As1 Pb1 Sb1 Zn1 (No. 9)
functional: BEEF-vdW
remark: doubtful: it includes the strain energy of another functional's geometry
formation energy from the elements: 0.03 eV atom⁻¹

ordered Hf0.75Ti0.25O2 (No. 12), -2.4% (001) biaxial strain
functional: DFT-r2SCAN
longest O bond length in the first coordination shell: 2.091 Å
strain perpendicular to the (001) plane: 2.870 %

Ge1 Hf1 O7 Si1 Sn1 (No. 1)
functional: DFT-r2SCAN
⟨ε∞⟩: 3.961
direction-averaged n(0): 1.990

HgSiF6 (R-3)
functional: DFT-HSE06
atomic volume: 13.5 Å³ per atom

chalcopyrite MgSiP2 (I-42d)
functional: r2SCAN+D3(BJ)
calculated band gap Eg: 1.62 eV
measured: band gap 2.34 eV (chalcopyrite, UV-vis-NIR transmittance)

La1 Ru1 (No. 194)
functional: DFT-HSE06
remark: doubtful
electronic DOS in a window of about ±0.2 eV centered on the Fermi energy: 0.359 states/eV per atom

Ga4NP2Sb (P3m1), +2% uniaxial strain along [1-100], other dimensions held
functional: DFT-PBEsol
minimum optical phonon frequency ω_min at the Γ point (imaginary modes negative): 43.04 cm⁻¹

Ge1 In2 La3 (No. 164)
functional: MACE-MPA-0 (machine-learned potential)
bulk modulus K: 52 GPa

H1 Te1 Y1 (No. 187)
functional: DFT-r2SCAN
formation energy from the elements: -1.35 eV atom⁻¹

Ca2Cu4Te3Se (Cm), at 6 GPa
functional: M11-L
calculated band gap Eg: 1.74 eV

C1 Hf3 N3 Zr1 (No. 71)
functional: r2SCAN+SOC
atomic volume: 11.9 Å³ per atom

SrPdP (P63/mmc)
functional: MS-B86bl
formation energy from the elements: -0.98 eV atom⁻¹

C2 N3 Ta2 Ti3 (No. 187)
functional: r2SCAN+D3(BJ)
electronic DOS in a window of about ±0.2 eV centered on the Fermi energy: 0.423 states/eV per atom
degree of spin polarisation around EF: 14.06 %
maximum atom-resolved spin moment: 0.593 Bohr magnetons

AgSc3As2Se2 (P-4m2)
functional: DFT-PBEsol
directional harmonic mean hole mass ⟨1/mh*⟩⁻¹: 0.916 m_0
modulus of rigidity (Hill average): 6.31 GPa
E_VRH: 18.25 GPa
single-crystal elastic constant C11: 72.43 GPa
single-crystal elastic constant C12: 52.91 GPa

titanium(IV) oxide (No. 33), +2% axial strain in the [010] direction
functional: LDA+U
atomic volume: 24.4 Å³ per atom
measured: unstrained TiO2 (P42/mnm): volume 10.41 Å³/atom (diffraction)

Cs2NaP (P63/mmc)
functional: rSCAN
formation energy from the elements: -0.31 eV atom⁻¹